Co4B3 (space group C2/c) / DFT-PBEsol / magnetization M 0.17 μB per atom
In3Ga3N4As2 (space group P3m1) / WC / density of states within about 0.4 eV of the Fermi energy 0.078 states/eV per atom
Cd₃InAlO₆ (space group R3m) / DFT-PBEsol (remark: doubtful: the gap is so narrow that the bands may be crossed or inverted) / theoretical direct gap E_g,dir 0.168 eV
VMoB4 (space group P-6m2) / PET-OMat-S (machine-learned potential) (remark: without LO-TO splitting) / maximum zone-center phonon frequency (no LO-TO splitting) 951 cm⁻¹
ScTaPd₂Ge₂ (space group R3m) / GW (G0W0 from PBEsol) / theoretical direct gap E_g,dir 1.552 eV
CdZnSeTe (space group P3m1) / PET-OMAD-S (machine-learned potential) / atomic volume 28.1 Å³ per atom
Hf₂TiSe₄Te₂ (space group P3m1) / rev-vdW-DF2 / density of states within about 0.2 eV of the Fermi energy 0.349 states/eV per atom
MoReC2Se2 (space group P2/m) / DFT-PBE / atomic volume 15.9 Å³ per atom
Ti2S3Se (space group P3m1) / r2SCAN+rVV10 (remark: doubtful) / density of states within about 0.2 eV of the Fermi energy 0.141 states/eV per atom
PdCd3 (space group Pm-3m), on the lattice of PdAu3 / MACE-MPA-0 (machine-learned potential) / Voigt–Reuss–Hill shear modulus 36.40 GPa / Hill Young's modulus E_H 99.92 GPa / elastic stiffness c11 155.6 GPa / elastic stiffness c12 118.1 GPa / elastic stiffness c44 56.64 GPa / Poisson's ratio (Hill) 0.372
Sr₂VAs₂O₉ (space group Cc) / PBE+U / E_f -2.51 eV per atom
ordered PbSe₀.₂₅Te₀.₇₅ (space group R3̄m), +3% uniaxial deformation along [112̄0], cell otherwise fixed / DFT-PBE / theoretical band gap 0.64 eV
YAg₂P₂ (space group I4/mmm) / DFT-PBEsol / atomic volume 18.0 Å³ per atom
thortveitite-type In2Ge2O7 (space group C2/m) / PBE+D3 / hole eff. mass (directional harmonic avg.) 1.257 m_0
Ca2NiVO6 (space group P4/mmm) / SevenNet-0 (machine-learned potential) / Voigt–Reuss–Hill shear modulus 66.16 GPa / Hill Young's modulus E_H 169.3 GPa / elastic stiffness c11 249.9 GPa / elastic stiffness c12 86.97 GPa / elastic stiffness c13 78.52 GPa / elastic stiffness c33 179.5 GPa
TaRhCo₂ (space group P4/mmm) / DFT-r2SCAN / density of states within about 0.2 eV of the Fermi energy 0.651 states/eV per atom / average Fermi velocity 3.564 10⁵ m/s
ordered Si₀.₅Sn₀.₅ (space group P6₃mc), biaxially strained by -0.5% in the (0001) plane / optB88-vdW / ΔE vs. the undeformed cell 0.636 meV per atom / mean in-plane stress (negative in compression) -0.710 GPa
Ta₂O₅ (space group Pmm2), uniaxial [010] strain of -1.6% / DFT-PBE / cell length a 3.864 Å / lattice parameter b 7.298 Å / unit cell dimension c 6.273 Å / density ρ 8.296 g/cm3 / average nearest-neighbor distance ⟨d_NN⟩ 1.946 Å / shortest O–X distance (X in the first shell) 1.933 Å; vs measured: unstrained Ta2O5 (α, tetragonal): density = 8.37 g/cm³
Mn₃Sn (space group P6₃/mmc) / DFT-PBEsol / density of states within about 0.2 eV of the Fermi energy 0.980 states/eV per atom / spin polarization near the Fermi level 18.68 % / largest local spin magnetic moment μ_spin 1.647 Bohr magnetons; vs measured: ordered moment = 3 μB (for Mn, by neutron diffraction)
Pd (space group Fm-3m) / PET-OMAD-S (machine-learned potential) / atomic volume 14.5 Å³ per atom; vs measured: volume = 14.71 Å³/atom (diffraction)
Zn₄SSe₂Te (space group P3m1) / DFT-PBEsol (remark: doubtful: the gap is so narrow that the bands may be inverted) / hole eff. mass (directional harmonic avg.) 0.252 m_0
Sr₂HfTiO₆ (space group P4/mmm), P4/mmm configuration, 33% heteroatomic pairs / DFT-PBEsol / density ρ 6.437 g/cm3 / average nearest-neighbor distance ⟨d_NN⟩ 2.130 Å
D019 WCo3 (space group P63/mmc) / PET-OMat-S (machine-learned potential) / atomic volume 11.5 Å³ per atom; vs measured: volume = 11.69 Å³/atom (diffraction)
LuBiGa₂O₆ (space group P4/mmm) / MACE-MPA-0 (machine-learned potential) / atomic volume 11.5 Å³ per atom
face-centered cubic Pt / LAK / bulk modulus 209 GPa; vs measured: bulk modulus = 277 GPa (298 K)
Ca₃BiPO₈ (space group R3m) / DFT-PBEsol / theoretical band gap 1.37 eV
ordered NbAs₀.₂₅P₀.₇₅ (space group C2) / DFT-PBE / theoretical band gap 0.00 eV
ordered Sn₀.₂₅Si₀.₇₅ (space group P3̄m1) / DFT-PBEsol / atomic volume 23.3 Å³ per atom
Y₂Pt₂AsSb (space group R3m) / r2SCAN+rVV10 / theoretical band gap 0.00 eV
ordered In₀.₅Sc₀.₅N (space group P3m1) / PW91 / average electron effective mass 0.22 m_0
β-Ge₃N₄ (space group P6₃/m), uniaxial [0001] strain of -0.8% / DFT-PBE (remark: without LO-TO splitting) / maximum zone-center phonon frequency (no LO-TO splitting) 874 cm⁻¹; vs measured: unstrained Ge3N4 (Fd-3m): highest zone-centre phonon = 856 cm⁻¹ (powder, Raman spectroscopy)
rock-salt SnSb (space group Fm3̄m) / DFT-PBEsol / bulk modulus 60 GPa